Calculated properties

Calculations on TaInF₆ [No. 148] with DFT-r2SCAN yield a V/N of 19.1 Å³ per atom.
With r2SCAN+U, we obtain for V₂PbBaO₆ [No. 107] a G of 39.9 GPa and a Young's modulus of elasticity of 98.9 GPa.
Calculations on vanadium monoxide [No. 12] with r2SCAN+U yield a theoretical minimum direct band gap of 2.49 eV.
Calculations on Mn2Hg15S3 [P-6m2] with DFT-PBEsol yield a heat of formation of -0.15 eV atom⁻¹.
Calculations on gamma-CuI [F-43m] with r2SCAN+D4 yield a density of 5.88 g/cc. In experiments on CuI (F-43m), the density is 5.6 g/cm³ (marshite, given as specific gravity).
Calculations on NaNi2AlO6 [C2/m] with r2SCAN+rVV10 yield a heat of formation of -1.76 eV atom⁻¹.
Calculations on CoNi₂Na₃O₆ [No. 12] with r2SCAN+U (remark: the magnetic order is undecided) yield a magnetic moment per atom of 0.00 μB/atom.
With DFT-r2SCAN, we obtain for AlMg₂LuSe₅ [No. 164] a magnetic moment per atom of 0.00 μB/atom.
With r2SCAN+U, we obtain for KMnPO4·H2O [Pmn21] a magnetic moment per atom of 0.00 μB/atom.
With DFT-r2SCAN, we obtain for Bi₂Ca₇O₁₀ [No. 3] (nonmagnetic calculation) a heat of formation of -2.65 eV atom⁻¹.
With r2SCAN+rVV10, we obtain for Al₂CsF₇ [No. 13] a density of 4.00 g/cc, an energy relative to competing phases of 13 meV/atom and a cohesive energy of the solid of 5.22 eV atom⁻¹.
Calculations on CdCa₂As₂ [No. 36] with DFT-r2SCAN yield a theoretical energy gap of 1.35 eV. When it is measured, the band gap is 1.0 eV (UV/vis absorption).
With DFT-r2SCAN, we obtain for Li₆Sb₄S₉ [No. 12] a V/N of 22.1 Å³ per atom.
Calculations on Co₂Li₁₀O₇ [No. 119] with DFT-r2SCAN yield a theoretical energy gap of 1.54 eV.
With a learned potential, which relaxed it where DFT didn't, we obtain for MnPb₂SiO₆ [No. 15] a MLIP-relaxed volume of 13.07 Å³ per atom, a MLIP formation energy of the MLIP-relaxed structure of -1.990 eV atom⁻¹ and an energy relative to competing phases after MLIP-only relaxation of 20 meV/atom.
Calculations on Fe₄Bi₃YO₁₂ [No. 6] with r2SCAN+U yield a largest local moment of 3.94 μB, a μ_0M_s of 0.00 T and an energy change from FM to the most stable non-FM ordering of -197 meV per magnetic atom.